{"compound": "NiInO3", "space_group": "Pnma", "method": "HSE06", "theoretical band gap [eV]": 1.95}
{"compound": "CaLaPt", "space_group": "P4/mmm", "method": "r²SCAN", "bulk modulus [GPa]": 51}
{"compound": "nickelskutterudite (As3Ni)", "space_group": "Im-3", "system": "(1 0 0) surface plane, spin polarization neglected", "method": "r²SCAN", "work function [eV]": 4.78}
{"compound": "hexagonal IrRu", "space_group": "P-6m2", "method": "r²SCAN", "bulk modulus [GPa]": 361}
{"compound": "hexagonal Ca4H14Mg3(10-10) surface", "space_group": "P-62m", "system": "another cut of the same face", "method": "r²SCAN", "surface energy [J/m2]": 0.74}
{"compound": "BeAl2S4", "space_group": "I-42m", "method": "HSE06", "theoretical least direct gap [eV]": 4.00}
{"compound": "Sr3Pd4As4", "space_group": "Pmmm", "method": "r²SCAN", "energy of formation [eV/atom]": -0.99}
{"compound": "NaGaSn2N4", "space_group": "I-42m", "method": "G₀W₀@HSE06", "least direct gap by G0W0 from HSE06 [eV]": 2.01, "excess of the least direct gap over the band gap by G0W0 from HSE06 [eV]": 0.00}
{"compound": "orthorhombic AsTeZr", "space_group": "Immm", "method": "r2SCAN+rVV10", "net moment [μB/atom]": 0.00}
{"compound": "K2NaCl3", "space_group": "P-3m1", "system": "(10-12) surface", "method": "r²SCAN", "ionization energy [eV]": 6.57}
{"compound": "orthorhombic CuMnO4V", "space_group": "Cmcm", "method": "spin-polarised G₀W₀@HSE06", "margin from the conduction edge up to the lowest empty d level by G0W0 from HSE06 [eV]": 0.00}
{"compound": "anti-Ruddlesden–Popper As2Ca4O", "method": "r2SCAN+rVV10", "energy of formation [eV/atom]": -1.98}
{"compound": "HfCoGa5", "space_group": "P4/mmm", "method": "r²SCAN", "theoretical band gap [eV]": 0.00}
{"compound": "rhombohedral Fe3MnSi4", "space_group": "R3", "method": "r²SCAN", "density [g/cm³]": 6.25, "energy above competing phases [meV/atom]": 26, "cohesive energy [eV/atom]": 4.77, "states at Fermi level [per eV per atom]": 0.53}
{"compound": "tetragonal FGaO", "space_group": "P4_12_12", "method": "G0W0 with the Bethe-Salpeter equation (from r2SCAN)", "theoretical optical gap by G0W0 and the Bethe-Salpeter equation [eV]": 5.79, "energy of the lowest direct exciton by G0W0 and the Bethe-Salpeter equation [eV]": 5.79, "theoretical binding energy of the exciton that the optical gap counts [eV]": 0.53}
{"compound": "monoclinic C4RhSc3", "space_group": "C2/m", "method": "r²SCAN", "volume [Å³/atom]": 11.6, "experiment": "volume = 11.55 Å³/atom (diffraction)"}